Computed values

Calculations on PtPdSbAs (P3m1) with DFT (PBEsol) (remark: doubtful: it includes the strain energy of another functional's geometry) yield a ΔEf of -0.33 eV/atom.
Calculations on TlCl (F4̄3m) with PET-OMAD-S (machine-learned potential) yield an atomic volume of 42.9 Å3/atom. Experimentally, TlCl (Pm-3m) has a volume of 29.68 Å³/atom (diffraction).
Calculations on ordered MgSi₀.₅Ge₀.₅O₃ (Cm) with DFT (r2SCAN) yield an atomic volume of 10.4 Å3/atom.
With HSE06@PBE, we obtain for ZnZrI6 (R3) (+4.5% shear strain between [11-20] and [1-100]) a computed bandgap energy of 2.40 eV.
With WC, we obtain for InCa₃ (Fm3̄m) (under biaxial strain of -1% in the (001) plane) a density of states N(E) averaged over approximately EF ± 0.2 eV of 0.667 states/eV per atom, an average Fermi velocity of 4.120 10⁵ m/s, an E_strain of 0.594 meV atom⁻¹ and a mean biaxial stress (tension positive) of -0.292 GPa.
With vdW-DF-cx, we obtain for MnAl (Pm-3m) a total magnetic moment per atom of 0.91 μB per atom.
Calculations on B₆P (R3̄m) (under biaxial strain of -1% in the (101̄0) plane) with DFT (PBEsol) yield a computed min. direct gap of 2.365 eV.
With PET-OMAD-S+D3(BJ) (machine-learned potential), we obtain for LiBr (P6₃/mmc) (under biaxial strain of -2% in the (101̄0) plane) an atomic volume of 18.1 Å3/atom. In experiments on unstrained LiBr (Fm-3m), the volume is 20.81 Å³/atom (diffraction).
Calculations on Ge₂Sn₉C (P3m1) with PET-MAD-S 1.6 (machine-learned potential) yield a lowest optical phonon frequency at Γ (imaginary shown as negative) of -73.58 cm-1.
Calculations on ordered SrHf₀.₅Ti₀.₅O₃ (I4/m) with DFT (PBE) yield an atomic volume of 13.1 Å3/atom.
Calculations on AuIn (Pm-3m) with DFT (PBE) (remark: doubtful: it includes the strain energy of another functional's geometry) yield a relative energy vs. the Cmmm polymorph of 19.55 meV atom⁻¹.
With DFT (PBEsol), we obtain for Al₂Zr₅C₃ (R3̄m) (uniaxial [0001] strain of -1.6%) an atomic volume of 16.0 Å3/atom.
With DFT (PBE), we obtain for YHg (Pm-3m) (on the lattice of CaHg) a stiffness matrix element C44 of 28.53 GPa, an isotropic Poisson ratio (VRH) of 0.292, a polycrystalline P-wave velocity of 3.044 km/s, a polycrystalline transverse sound velocity of 1.649 km/s and an elastic-constant Debye temperature TD of 181.5 K.
With GFN1-xTB (tight binding), we obtain for SnSi5C2Ge4 (Cm) a polycrystalline transverse sound velocity of 3.277 km/s and an elastic-constant Debye temperature TD of 408.2 K.
With DFT (PBEsol), we obtain for SnBaN₂C₂S₂Cl₂ (Pm) (under biaxial strain of +0.8% in the (001) plane) an E_strain of 0.285 meV atom⁻¹ and a mean biaxial stress (tension positive) of 0.315 GPa.
Calculations on GeF₂ (P2₁2₁2₁) (under biaxial strain of -1.5% in the (100) plane) with DFT (LDA) yield an atomic volume of 14.1 Å3/atom. Experimentally, unstrained GeF2 (P212121) has a volume of 16.73 Å³/atom (diffraction).